{"formula": "Al2 Ga1 In1 N4", "sg": "P-42m", "xc": "DFT (PBEsol)", "calculated smallest valence-to-conduction band gap at the same k-point [eV]": 1.973}
{"formula": "Au1 Li1 S1", "sg": "P63/mmc", "xc": "HSEsol", "calculated smallest valence-to-conduction band gap at the same k-point [eV]": 0.212}
{"formula": "Hf1 O8 Si2 Sn1", "sg": "P2", "xc": "HSE06@PBE", "calculated smallest valence-to-conduction band gap at the same k-point [eV]": 5.459}
{"formula": "Cd1 Mg2 O6 Zn3", "sg": "Pmmm", "case": "under biaxial strain of +1.6% in the (001) plane", "xc": "PBE0@PBE", "calculated smallest valence-to-conduction band gap at the same k-point [eV]": 3.643}
{"formula": "3R-tungsten disulfide", "case": "+2% (10-10) biaxial strain, out-of-plane dimension fixed", "experimental value": "unstrained WS2 (3R, R3m): smallest direct gap 2.06 eV (77 K, A exciton transition energy, exciton binding not added)", "xc": "GFN1-xTB (tight binding)", "calculated smallest valence-to-conduction band gap at the same k-point [eV]": 2.029}
{"formula": "ordered Sn0.5Si0.5O2", "sg": "Cmmm", "case": "under +2.25% shear between [100] and [010]", "xc": "HSE06@PBE", "calculated smallest valence-to-conduction band gap at the same k-point [eV]": 4.045}
{"formula": "kyanite (Al2SiO5)", "sg": "P-1", "experimental value": "band gap 9.4 eV (kyanite, 300 K, normal-incidence specular reflectance)", "xc": "PBE+D3", "calculated smallest valence-to-conduction band gap at the same k-point [eV]": 5.700}
{"formula": "Ge3 Hf3 N8", "sg": "P-6", "xc": "GLLB-SC", "calculated smallest valence-to-conduction band gap at the same k-point [eV]": 3.196}
{"formula": "lanthanum scandate (LaScO3)", "sg": "P3m1", "case": "constrained to the LaYO3 lattice", "experimental value": "unstrained LaScO3 (Pnma): band gap 6.0 eV (onset of optical conductivity)", "xc": "HSE03", "calculated smallest valence-to-conduction band gap at the same k-point [eV]": 4.881}
{"formula": "ordered InSe0.25S0.75", "sg": "P1", "xc": "PBE+D3(BJ)", "calculated smallest valence-to-conduction band gap at the same k-point [eV]": 1.369}
{"formula": "I6 K3 La1", "sg": "Fm-3m", "xc": "PBE+D3(BJ)", "calculated smallest valence-to-conduction band gap at the same k-point [eV]": 3.183}
{"formula": "molybdenum ditelluride (MoTe2)", "case": "2D sheet", "xc": "HSE06@PBE", "calculated smallest valence-to-conduction band gap at the same k-point [eV]": 1.741}
{"formula": "YSc2InN4", "sg": "I-4m2", "case": "+2% biaxial strain in the (001) plane", "xc": "mBJ", "calculated smallest valence-to-conduction band gap at the same k-point [eV]": 1.768}
{"formula": "ordered Sc0.5Al0.5N", "sg": "C2/m", "case": "under biaxial strain of -0.8% in the (010) plane", "xc": "B3LYP", "calculated smallest valence-to-conduction band gap at the same k-point [eV]": 3.349}
{"formula": "Ba4Zr2SnPbO12", "sg": "I4/mmm", "xc": "DFT (PBEsol)", "calculated smallest valence-to-conduction band gap at the same k-point [eV]": 1.302}
{"formula": "O5 Sn1 W1", "sg": "I4mm", "case": "2 GPa", "xc": "DFT (PBEsol)", "calculated smallest valence-to-conduction band gap at the same k-point [eV]": 2.492}